BaCd₂P₂ [P3̄m1, #164], +1.6% (0001) biaxial strain | HSE06 | computed band gap 1.09 eV [experimental value: unstrained BaCd2P2 (P-3m1): band gap 1.46 eV (powder, photoluminescence)]
KGeAsBr₂ [P6̄m2, #187], at 1.5 GPa | PBEsol | computed band gap 0.00 eV
Cs2Pt [P63/mmc] | HSE06 | computed band gap 2.62 eV
alpha-cristobalite-like CO₂, -2.4% (001) biaxial strain | LDA | electron effective mass 0.84 m_e
Cu2GaAlO4 [P-3m1], +3% biaxial strain in the (0001) plane, other dimensions held | PBEsol | energy relative to the unstrained cell 18.24 meV/atom | mean in-plane stress, positive in tension 9.396 GPa
SnGe₂SiO₈ [Cmm2, #35] | LDA (remark: without LO-TO splitting) | highest zone-center phonon 856 cm-1
SnGeSi14 [P-42m] | PBEsol | elastic Debye temperature 528.6 K
Au₂Ag₃In₅Bi₂ [Cm, #8], constrained to the Au₂Ag₃In₅Sn₂ lattice | PBEsol | mean distance to the nearest neighbour 2.835 Å | mean distance from the Bi site to its first shell of neighbours 3.307 Å
Sr₂GeMnO₆ [P3̄m1, #164], at 1.5 GPa | PBE (remark: not the ground state) | magnetic moment 0.30 μB/atom
Ti4PtSi3 [Pm], +3% uniaxial strain along [001], other dimensions held | PBE | density of states within about 0.2 eV of the Fermi level 0.832 states/eV per atom | energy relative to the unstrained cell 7.648 meV/atom | uniaxial stress, positive in tension 5.372 GPa
Ti₄C₃ [R3̄m, #166], -1.5% (101̄0) biaxial strain | PBEsol | computed band gap 0.00 eV
RhCo [R-3m] | PBEsol | density of states within about 0.2 eV of the Fermi level 1.524 states/eV per atom | mean Fermi velocity 3.587 10⁵ m/s | spin polarisation near the Fermi level -16.14 % | largest spin moment on one atom 1.718 μB
1T-TiSe2 [P-3m1], -0.8% biaxial strain in the (0001) plane | LDA | volume 20.1 Å³/atom [experimental value: unstrained TiSe2 (P-3m1): volume 21.80 Å³/atom (diffraction)]
NaCl-type HoBi | rev-vdW-DF2+U | magnetic moment 1.89 μB/atom
Ca2ScVO6 [I4/m], -2% biaxial strain in the (001) plane | r2SCAN+rVV10 (remark: doubtful) | hole mass (harmonic mean over directions) 0.708 m_e
ZnSn₅O₆ [Cm, #8] | PBE (remark: doubtful) | electron effective mass 0.65 m_e
GaAl2N3 [Immm], +1.6% uniaxial strain along [100], other dimensions held | LDA | electron effective mass 0.37 m_e
ZnCd₂Se₂Te [P3m1, #156] | PBE+D3 | hole mass (harmonic mean over directions) 0.160 m_e
La₂LuAlO₆ [C2/m, #12], uniaxially strained by -0.8% along [001] | PBE+D3 | volume 12.8 Å³/atom
CoAl₄ [I4/m, #87] | PBE | density of states within about 0.2 eV of the Fermi level 0.467 states/eV per atom
LuGa₂AlO₆ [Cm, #8] | PBE+D3(BJ) | electron effective mass 0.33 m_e
wurtzite ZnTe | r²SCAN | volume 28.6 Å³/atom [experimental value: volume 27.59 Å³/atom (diffraction)]
CuPt-ordered InGaSb2 [R3m] | PBE (remark: without LO-TO splitting) | highest zone-center phonon 194 cm-1
Al₅InN₆ [P31m, #157], +3% (0001) biaxial strain | GW (G0W0 from PBE) | computed smallest direct gap 3.671 eV